compound, symmetry, system, functional, remark, result, measured
TiAlN2, I-42d, "Zn-for-Al substitution, substituted fraction x = 1/8", OFR2, doubtful: it includes the strain energy of another functional's geometry, substitution energy 1.34 eV, -
ScPtPdIn, F-43m, -, MACE-MPA-0 (machine-learned potential), -, V/N 17.9 Å³ per atom, -
V5Al4, I4/mmm, -, PBEsol, -, V/N 13.9 Å³ per atom, -
SrCaAg, I4mm, "(100) surface, 9.5 Å film", LDA, -, specific surface energy 0.95 J/m^2, -
Ti2Ru(010) surface, Cmcm, 6.6 Å thick film, r²SCAN, -, electronic DOS in a window of about ±0.2 eV centered on the Fermi energy 1.360 states/eV per atom, -
Ti2Nb2C3N, R-3m, "(11-20) surface, 4.6 Å film", PBEsol, -, vacuum work function 3.91 eV, -
Y3GeTe2, P-3m1, "(10-10) surface, 11.0 Å film", LDA, -, calculated bandgap energy 0.00 eV, -
tetradymite-type Sb2SeTe2, -, "Bi-for-Se substitution, substituted fraction x = 1/7", optB88-vdW, -, substitution energy 1.58 eV, -
TiFe2Rh, -, "(110)-oriented slab, ~8 Å thick, outermost Fe replaced by Mn", BLYP, doubtful, vacuum work function 4.20 eV, -
ordered In0.5Ga0.5As0.75Sb0.25, Cm, -, PBEsol, -, V/N 26.9 Å³ per atom, -
CaGa3Al, I4mm, "Cd-for-Al substitution, substituted fraction x = 1/9", SOGGA, doubtful: it includes the strain energy of another functional's geometry, substitution energy 0.06 eV, -
YTiO3, R3c, -, HSE06, -, V/N 11.9 Å³ per atom, "YTiO3 (Pnma): volume 11.47 Å³/atom (127 K, diffraction)"